DFT results

| Crystal | Space group | System | Functional | Remark | Result | experiment |
|---|---|---|---|---|---|---|
| Ba2MnZn2As2O2 | I4/mmm | spins alternating (001) planes | DFT-HSE06 | - | max. atomic spin moment m<sub>s</sub> 4.468 Bohr magnetons | - |
| GeSi7C2 | Imm2 | on the lattice of SnSi7C2 | GFN1-xTB (tight binding) | doubtful: it relaxed to a cell whose proportions differ from the given one's by over 8% | mean density of states in a window of roughly ±0.2 eV centred on E<sub>F</sub> 0.289 states/eV per atom | - |
| Be2SnGePAs3 | P1 | at 1.5 GPa | DFT-PBEsol | - | conduction-band effective mass 0.30 m_0 | - |
| CsFeO<sub>2</sub> | Fd-3m | - | DFT (LDA) | not the ground state | mean density of states in a window of roughly ±0.2 eV centred on E<sub>F</sub> 0.720 states/eV per atom; spin polarization around the Fermi energy -32.97 %; max. atomic spin moment m<sub>s</sub> 2.425 Bohr magnetons | CsFeO2 (Pbca): ordered moment 3.9 μB (for Fe, neutron powder diffraction) |
| VW2Si6 | Immm | at 4 GPa | DFT-PBEsol | - | mean atomic volume 12.9 Å3/atom | - |
| La<sub>4</sub>NbAs<sub>2</sub>Te | P2/m | - | DFT-HSE06 | - | mean atomic volume 30.7 Å3/atom | - |
| TaNbCo<sub>4</sub> | F-43m | - | DFT-PBEsol | - | enthalpy of formation -0.23 eV per atom | - |
| TiRhCo<sub>2</sub> | P4/mmm | - | SevenNet-l3i5 (machine-learned potential) | - | frequency of the lowest Γ-point optical mode (negative values denote imaginary frequencies) 54.71 cm^-1 | - |
| Zr<sub>3</sub>TiC<sub>2</sub>Pb<sub>2</sub> | P3m1 | - | PET-MAD-S 1.6 (machine-learned potential) | - | frequency of the lowest Γ-point optical mode (negative values denote imaginary frequencies) 41.87 cm^-1 | - |
| Zn3Al2S5Se | R3 | - | DFT-HSE06 | - | mean atomic volume 21.5 Å3/atom | - |
| C<sub>6</sub>H<sub>6</sub>O<sub>4</sub> | P2<sub>1</sub> | - | rVV10 | - | conduction-band effective mass 2.42 m_0 | - |
| 2H-NbSe<sub>2</sub> | - | +3% [1-100] uniaxial strain | r²SCAN+SOC | - | mean density of states in a window of roughly ±0.2 eV centred on E<sub>F</sub> 0.931 states/eV per atom | - |